Calculated properties

Ga2AlN3 [Cm], Cm order with 39% unlike pairs
functional: r²SCAN
crystallographic density D_x: 5.206 g/cm3
mean nearest-neighbor separation: 1.916 Å
lattice parameter along the a axis: 11.62 Å
b: 3.160 Å
lattice parameter c: 7.501 Å
conventional unit-cell parameter β: 105.1 deg

CdHgMgTe₄Zn [Pmm2], ε = +2% along [010], all other strain components zero
functional: mBJ
CBM effective mass: 0.15 mₑ

In6P4SbAs [C222]
functional: PET-OMAD-S (machine-learned potential)
cell volume per atom: 27.2 A^3/atom

CrLi₂O₄Rb [I-42m], NM calculation
functional: r²SCAN
theoretical band-gap energy: 0.00 eV

ordered Hg₀.₆Zn₀.₄S [R3m], +1% (11-20) biaxial strain
functional: Stillinger-Weber (force field)
cell volume per atom: 23.1 A^3/atom

InGaTi5Sb7 [R3m]
functional: r²SCAN
magnetic moment: 0.19 μB per atom

CoCr₆Nb₂NiZr₂ [P2/m]
functional: PBEsol
near-Fermi-level density of states (DOS, window half-width ≈ 0.4 eV): 1.253 states/eV per atom

zircon-type hafnium orthosilicate, under uniaxial strain of -1.5% in the [110] direction
functional: SCAN
theoretical band-gap energy: 5.92 eV
experiment: unstrained HfSiO4 (amorphous): band gap 6.0 eV

Pt₅Ta [P-62m]
functional: PBEsol
formation energy per atom: -0.49 eV/atom

C₂H₅N₃O₃ [Cc]
functional: LDA
remark: doubtful
reciprocal of the direction-averaged inverse hole effective mass: 3.591 mₑ

Co₆NiTi₅ [Immm], pressure: 1.5 GPa
functional: EAM (force field)
remark: doubtful: it relaxed to a cell whose proportions differ from the given one's by over 8%
cell volume per atom: 13.5 A^3/atom

FeNiSe [P-3m1]
functional: rev-vdW-DF2
magnetic moment: 0.90 μB per atom

Hf₃OPd [Cmcm]
functional: HSE06
near-Fermi-level density of states (DOS, window half-width ≈ 0.2 eV): 0.397 states/eV per atom

Au₃Mg₂PdZn₁₀ [Cm]
functional: PBEsol
cell volume per atom: 15.5 A^3/atom

Ni₅Pr [P6/mmm]
functional: PBEsol+SOC
remark: doubtful
maximum site-projected spin moment: 0.013 μ_B

Hg₃Mg₃Se₄Te₂ [P3m1], pressure: 3 GPa
functional: r2SCAN0
theoretical band-gap energy: 1.31 eV

AsCuSe₄ [C2/c]
functional: PBEsol
formation energy per atom: 0.07 eV/atom

TiZr2Ru4Ge2Si2 [Immm]
functional: HSE06
cell volume per atom: 15.5 A^3/atom

AgSnZr [I4/mmm], keeping the ZrAgGe lattice
functional: PBEsol
near-Fermi-level density of states (DOS, window half-width ≈ 0.2 eV): 0.287 states/eV per atom

zinc tantalate (ZnTa₂O₆) [P4₂/mnm]
functional: PBEsol
index of refraction n for 193 nm light: 1.611
n_∞ (orientational average): 2.386
extraordinary minus ordinary refractive index: 0.078

chalcopyrite AgAlSe2 [I-42d], +1% uniaxial strain along [001], other dimensions held
functional: LDA
theoretical band-gap energy: 0.97 eV
experiment: unstrained AgAlSe2 (chalcopyrite, I-42d): band gap 2.55 eV

Gd₃SSn [Pm-3m]
functional: LDA
magnetic moment: 4.12 μB per atom

Al₄In₃P₄Sb₃ [R3m]
functional: MACE-MPA-0 (machine-learned potential)
lowest zone-center optical phonon frequency (negative if imaginary): 18.14 cm-1

AuFeHfSi₂ [I-4m2]
functional: r²SCAN
cell volume per atom: 14.9 A^3/atom

wolframite-type scandium orthoniobate [P2/c]
functional: TPSS
theoretical band-gap energy: 3.66 eV
experiment: optical gap 4.8 eV (from a fit with excitons, not a Tauc plot, at room temperature, by diffuse reflectance, on a powder)

PdSn₄ [Ccce], +2% (001) biaxial strain
functional: LDA
remark: doubtful
near-Fermi-level density of states (DOS, window half-width ≈ 0.2 eV): 0.389 states/eV per atom

AgAl₄CoNiPt [Pmmm]
functional: PBEsol
near-Fermi-level density of states (DOS, window half-width ≈ 0.2 eV): 0.433 states/eV per atom
spin polarization near E_F: -7.63 %
maximum site-projected spin moment: 0.346 μ_B

MgPb2SnTe3S [Pm]
functional: LDA
remark: doubtful: it includes the strain energy of another functional's geometry
formation energy per atom: -0.53 eV/atom

AsMgPSi [P1], P1 chemical order, 58% hetero-pairs
functional: r²SCAN
reciprocal of the direction-averaged inverse hole effective mass: 0.331 mₑ
energy difference ΔE with respect to the I212121 ordered configuration: -0.396 meV atom⁻¹

MnIrCoAl [P4/nmm], +1.6% uniaxial strain along [001]
functional: PBEsol+DMFT
theoretical band-gap energy: 0.00 eV

GeS₇Sn₃Te [P3m1]
functional: PET-MAD-S 1.6 (machine-learned potential)
remark: doubtful: it includes the strain energy of another functional's geometry
formation energy per atom: -0.36 eV/atom

BIn₄P₅ [R3m]
functional: vdW-DF2
cell volume per atom: 25.3 A^3/atom